At the DFT (LDA) level, Hf2GeS4Se2 in No. 8 (remark: doubtful: the gap is so narrow that the bands may be crossed or inverted) shows a calculated E_g (direct) of 0.310 eV.

At the DD-RSH-CAM level, Ba2HfSe4 in I4/mmm shows a calculated E_g (direct) of 1.588 eV.

According to DD-r2SCANH, PtSnZrS6 in No. 156 ([1-100]–[0001] shear strain: +1.5%) has a calculated E_g (direct) of 2.051 eV.

At the mBJ level, CaBa4Te5 in No. 139 (+0.8% equibiaxial strain in (110)) shows a calculated E_g (direct) of 2.253 eV.

According to PBEsol0, Be2SSe in No. 115 (+2% equibiaxial strain in (100)) has a calculated E_g (direct) of 4.189 eV.

In the lab, BN (hexagonal (layered), P63/mmc) shows a smallest direct gap of 6.42 eV (film, 300 K, photocurrent excitation spectroscopy). According to evGW0@r2SCAN, boron nitride in No. 42 ([100]–[010] shear strain: +1.5%) has a calculated E_g (direct) of 6.688 eV.

According to HSE06+D3(BJ), HgO in P3221 has a calculated E_g (direct) of 2.407 eV.

According to DFT-HSE06, Zn4S2SeTe in No. 160 has a calculated E_g (direct) of 1.243 eV and a directional harmonic mean hole mass ⟨1/m_h*⟩⁻¹ of 0.314 m_0.

Experimentally, La2Se3 (I-43d) has a band gap of 2.3 eV. According to DD-r2SCANH, La2Se3 in R-3c has a calculated E_g (direct) of 3.603 eV.

According to r2SCAN+rVV10, PbMgP2O8 in No. 12 (in the MgSnP2O8 lattice) has a calculated E_g (direct) of 1.846 eV.

At the HSE06+D3(BJ) level, W4S5Se3 in No. 156 (at 1 GPa) shows a calculated E_g (direct) of 1.305 eV.

According to DD-r2SCANH, ZnHgSTe in No. 24 (+1.5% [001] uniaxial strain, lateral dimensions fixed) has a calculated E_g (direct) of 1.181 eV.